* TaNbRu2 [P4mm]: DFT (r2SCAN) average volume per atom 15.9 Å³ per atom
* MgCd4S4Se [I-4m2]: DFT (LDA) average volume per atom 23.9 Å³ per atom
* D022 NbGa3: MACE-MPA-0 (machine-learned potential) average volume per atom 15.8 Å³ per atom [measured: volume 15.65 Å³/atom (293 K, diffraction)]
* WMoAgAl5 [P4/mmm, #123], +2.4% (100) biaxial strain: DFT (LDA) average volume per atom 15.3 Å³ per atom
* Cr2WHfN4 [P3m1, #156], -3% (0001) biaxial strain: DFT (r2SCAN) (remark: doubtful) average volume per atom 9.1 Å³ per atom
* NaLiV2O6 [C2/c]: PBE+U average volume per atom 14.4 Å³ per atom [measured: volume 13.27 Å³/atom (diffraction)]
* MgAlCH [P4/mmm, #123]: PBE+D3 average volume per atom 9.8 Å³ per atom
* CuAgIn5Sn [P4mm]: SevenNet-0 (machine-learned potential) average volume per atom 23.7 Å³ per atom
* NbAs [Fm-3m, #225]: DFT-PBE average volume per atom 18.5 Å³ per atom [measured: NbAs (I41md): volume 17.39 Å³/atom (diffraction)]
* In2GaAlP4 [Cm, #8], -3% (001) biaxial strain: GFN1-xTB (tight binding) average volume per atom 23.1 Å³ per atom
* Sb2SSeTe [R3m, #160], -1.5% (0001) biaxial strain: PET-MAD-S 1.6+D3(BJ) (machine-learned potential) average volume per atom 27.5 Å³ per atom
* SrLa2HfO6 [P2_1/c, #14]: DFT (LDA) average volume per atom 14.6 Å³ per atom
* Ga3PAs2 [Cm, #8], ordered Cm structure with 50% unlike-atom pairs: GFN1-xTB (tight binding) average volume per atom 23.4 Å³ per atom
* CdMnTe2 [Cm, #8], +1.2% uniaxial deformation along [010]: DFT-PBEsol average volume per atom 31.8 Å³ per atom
* HfNb2N3 [P-3m1, #164]: DFT-PBEsol average volume per atom 10.8 Å³ per atom
* ZrNb2PdSi4 [Pm, #6]: DFT-PBEsol average volume per atom 15.5 Å³ per atom